CrCo2In Heusler alloy: calculated and measured properties

Lattice constant a. Experiment gives 6.06 Å (powder diffraction) and 6.06 Å (Heusler). Calculations give 5.939 Å with DFT (r2SCAN) and 5.884 Å with DFT (PBEsol).

Net moment. Measurements give 0.295 μB (saturation moment per atom, L2_1, 5 K). Calculations give 0.801 μB/atom with BEEF-vdW, 0.771 μB/atom with DFT (LDA), 0.784 μB/atom with WC, 0.859 μB/atom with r2SCAN+rVV10, 0.778 μB/atom with DFT (PBEsol), 0 μB/atom with DFT (r2SCAN) and 0.785 μB/atom with PBEsol+SOC.